DFT results

| crystal | space group | system | measured | functional | volume [Å³ per atom] |
|---|---|---|---|---|---|
| MoPt2-type VNi2 | - | - | volume = 11.57 Å³/atom (diffraction) | PET-OMAD-S (machine-learned potential) | 11.0 |
| SrLa2SnO6 | P21/c | - | - | GGA-PBEsol | 15.5 |
| SnSi2O6 | C2 | - | - | WC | 13.3 |
| Cu5CoSn2 | Pmm2 | at 2.5 GPa | - | PET-OMat-S (machine-learned potential) | 13.8 |
| Ge3Si | C2/m | +1.6% biaxial strain in the (100) plane | - | rev-vdW-DF2 | 23.6 |
| MoNb2N3 | P-3m1 | - | - | GGA-PBEsol | 10.3 |
| HfN (hafnium nitride) | P63/mmc | started as P63/mmc | HfN (Fm-3m): volume = 11.53 Å³/atom (diffraction) | GGA-PBE | 11.7 |
| PtPd3SiGe3 | Pm | -1% biaxial strain in the (001) plane | - | PET-MAD-S 1.6 (machine-learned potential) | 15.8 |
| Mg2ZnO3 | P-3m1 | -1% uniaxial strain along [0001] | - | PBEsol+D3(BJ) | 9.2 |
| LiPtCdGa | F-43m | - | - | GGA-PBEsol | 15.4 |
| ZrNbN2 | P-3m1 | - | - | GGA-PBEsol | 11.1 |
| AuCuMn2Sb2 | Cm | - | - | GGA-PBE | 20.6 |
| LiAgO | R3m | - | - | r2SCAN meta-GGA | 11.9 |
| Sn3GeSi2N8 | Pm | +1.5% biaxial strain in the (100) plane | - | GGA-PBEsol | 13.7 |
| BaAlGe | P-6m2 | +2.25% biaxial strain in the (0001) plane | - | PET-OMAD-S (machine-learned potential) | 28.4 |
| rutile CrO2 | P42/mnm | +1% uniaxial strain along [001] | unstrained CrO2 (P42/mnm): volume = 9.50 Å³/atom (diffraction) | SevenNet-0 (machine-learned potential) | 10.1 |